* FeCo in Pm-3m: PBEsol largest local magnetic moment (spin contribution) 2.685 μB, direction-averaged Drude plasma frequency 6.349 eV, (ρλ)_avg over directions 7.159 10⁻¹⁶ Ω m² [observed: ordered moment = 3 μB (B2, for Fe, ordered alloy, approximate value, polarised neutron diffraction)]
* cubic CrK2F6: PBEsol largest local magnetic moment (spin contribution) 1.884 μB
* PtSn2S5Se in No. 156, Fe_{Pt}, sublattice concentration 1/4: rev-vdW-DF2 largest local magnetic moment (spin contribution) 1.680 μB
* MnPSe3 in No. 148, free-standing 2D crystal, 2-layer: r²SCAN+rVV10 (remark: not the ground state) largest local magnetic moment (spin contribution) 4.364 μB
* Al16As4PN11 in No. 121: HSEsol (remark: doubtful) largest local magnetic moment (spin contribution) 0.050 μB
* TiZrO4 in No. 8, vanadium-for-Ti substitution (4-fold site), doped with 25% vanadium: PBEsol (remark: doubtful) largest local magnetic moment (spin contribution) 0.898 μB
* VTi3O8 in No. 65: PBEsol largest local magnetic moment (spin contribution) 0.824 μB
* Cr4MgCoO8 in No. 216: WC (remark: not the ground state) largest local magnetic moment (spin contribution) 2.729 μB
* SnMn3 in No. 194: r2SCAN largest local magnetic moment (spin contribution) 2.807 μB [observed: ordered moment = 3 μB (for Mn, by neutron diffraction)]
* IrMn in P4/mmm, (110) surface, 3.7 Å film: LDA (remark: doubtful) largest local magnetic moment (spin contribution) 2.967 μB
* hexagonal Ge2Bi2Te5 in No. 164, neutral Ge_{i}, supercell of 36 atoms: rev-vdW-DF2 largest local magnetic moment (spin contribution) 0.003 μB
* ReK2I6 in No. 225: PBE largest local magnetic moment (spin contribution) 2.174 μB
* GeSb2Te4, neutral Ge vacancy in a sheet, 28-atom cell: WC largest local magnetic moment (spin contribution) 0.002 μB
* spinel CdCr2Se4 in Fd-3m: LDA largest local magnetic moment (spin contribution) 3.286 μB
* CrSBr in No. 59: LDA+U largest local magnetic moment (spin contribution) 2.862 μB [observed: ordered moment = 3.09 μB (for Cr, at 1.8 K, by neutron diffraction, on a powder)]
* Ni2SbPS6 in P31m: LDA+U largest local magnetic moment (spin contribution) 0.862 μB
* MnTiBa2O6 in No. 123: PBEsol (remark: not the ground state) largest local magnetic moment (spin contribution) 2.646 μB
* NiFeF4 in No. 65: AM05 (remark: doubtful: the moment doesn't fit the electron count, so bands are partly filled on this k-mesh) largest local magnetic moment (spin contribution) 3.680 μB
* FeIrAl2 in Fm-3m: PBEsol largest local magnetic moment (spin contribution) 0.207 μB
* CrI2Cl, free-standing 2D crystal: r2SCAN largest local magnetic moment (spin contribution) 2.917 μB
* elpasolite CoNaRb2F6 (110) surface, 6.1 Å slab: revPBE (remark: doubtful: the cell isn't fully relaxed) largest local magnetic moment (spin contribution) 3.104 μB
* phosgenite-type Pb2CO3Br2, Te_{Br} (13-fold site), sublattice concentration 1/8: SCAN largest local magnetic moment (spin contribution) 0.418 μB
* EuO in Fm-3m, (001) surface, 9.9 Å film: r2SCAN largest local magnetic moment (spin contribution) 6.600 μB
* EuS (110) surface in No. 225, 6.1 Å slab: HSE03 largest local magnetic moment (spin contribution) 6.739 μB
* Eu4Cl5F3 in P-43m: PBEsol largest local magnetic moment (spin contribution) 6.678 μB
* Ga3InCu4O8 in No. 12, neutral V_{Ga} (site 1 of 2), supercell of 32 atoms: LDA largest local magnetic moment (spin contribution) 0.212 μB
* α-TiCl3, free-standing 2D crystal, 1-layer slab: LDA largest local magnetic moment (spin contribution) 0.720 μB
* rhodochrosite (MnCO3) in R-3c: LDA largest local magnetic moment (spin contribution) 4.743 μB [observed: ordered moment = 5 μB (calcite, for Mn)]
* CrAsS4, free-standing 2D crystal: HSE06 (remark: not the ground state) largest local magnetic moment (spin contribution) 3.006 μB
* NiCs2O2 in No. 139: PBEsol largest local magnetic moment (spin contribution) 1.181 μB
* Ti2FeO4 in No. 227: PBEsol (remark: doubtful) largest local magnetic moment (spin contribution) 3.218 μB
* CoC2N2S2 in C2/m: rVV10 largest local magnetic moment (spin contribution) 0.754 μB [observed: ordered moment = 3.018 μB (for Co, 1.5 K, powder neutron diffraction)]